compound	symmetry	case	experiment	functional	remark	result
ScSbSeTe2	R3m	two-dimensional structure, 3 layers	-	rev-vdW-DF2	doubtful	D(E) averaged from about 0.2 eV below to about 0.2 eV above EF 0.213 states/eV per atom
Fe3Sn	P63/mmc	-	ordered moment 2.2 μB (for Fe, saturation magnetisation)	DFT (PBEsol)	-	D(E) averaged from about 0.2 eV below to about 0.2 eV above EF 0.642 states/eV per atom; DOS spin polarization near EF -8.12 %; largest local spin magnetic moment μ_spin 2.208 μ_B
elemental tantalum	-	(111)-oriented film, about 10 Å thick, with Ti for the outermost Ta	-	DFT (PBE)	-	D(E) averaged from about 0.2 eV below to about 0.2 eV above EF 1.411 states/eV per atom; DOS spin polarization near EF 8.25 %; largest local spin magnetic moment μ_spin 0.650 μ_B
nickel monoaluminide	Pmmn	(001) face, 15.3 Å film	-	DFT (PBE)	-	D(E) averaged from about 0.2 eV below to about 0.2 eV above EF 0.586 states/eV per atom
HfTiSi	Cmcm	(001) face, 10.7 Å film	-	DFT (r2SCAN)	-	D(E) averaged from about 0.2 eV below to about 0.2 eV above EF 1.113 states/eV per atom
Ta2MoCo	Fm-3m	(110) face, 6.7 Å film	-	rev-vdW-DF2	-	D(E) averaged from about 0.2 eV below to about 0.2 eV above EF 1.019 states/eV per atom; DOS spin polarization near EF -1.00 %; largest local spin magnetic moment μ_spin 0.989 μ_B
HfMoCN	P3m1	(11-20) surface, 4.5 Å film	-	DFT (LDA)	-	D(E) averaged from about 0.2 eV below to about 0.2 eV above EF 0.768 states/eV per atom
CrWB2	Amm2	(010) face, 4.5 Å film	-	DFT (LDA)	doubtful	D(E) averaged from about 0.2 eV below to about 0.2 eV above EF 0.896 states/eV per atom
HfTiSi4	Amm2	-	-	WC	-	D(E) averaged from about 0.2 eV below to about 0.2 eV above EF 0.239 states/eV per atom
AuCuSn2	P-3m1	(10-10) surface, 3.7 Å film	-	RPBE	doubtful	D(E) averaged from about 0.2 eV below to about 0.2 eV above EF 0.614 states/eV per atom
WMo2Si6	-	(001)-oriented film, about 10 Å thick ({100} on the underlying tetragonal axes)	-	AM05	-	D(E) averaged from about 0.2 eV below to about 0.2 eV above EF 0.495 states/eV per atom
FeB-type hafnium monosilicide	-	(100) face, 13.6 Å film	-	DFT (PBE)	-	D(E) averaged from about 0.2 eV below to about 0.2 eV above EF 0.468 states/eV per atom
pyrite-type platinum dibismuthide	-	(001) face, 6.8 Å film	-	DFT (PBE)	doubtful	D(E) averaged from about 0.2 eV below to about 0.2 eV above EF 0.345 states/eV per atom
WIrO4	Cmmm	-	-	DFT (r2SCAN)	-	D(E) averaged from about 0.2 eV below to about 0.2 eV above EF 0.249 states/eV per atom
Ag2CuSn	Pm	-	-	optB88-vdW	-	D(E) averaged from about 0.2 eV below to about 0.2 eV above EF 0.269 states/eV per atom
cobalt disilicide	-	(111)-oriented film, about 9 Å thick	-	DFT (PBEsol)	-	D(E) averaged from about 0.2 eV below to about 0.2 eV above EF 0.705 states/eV per atom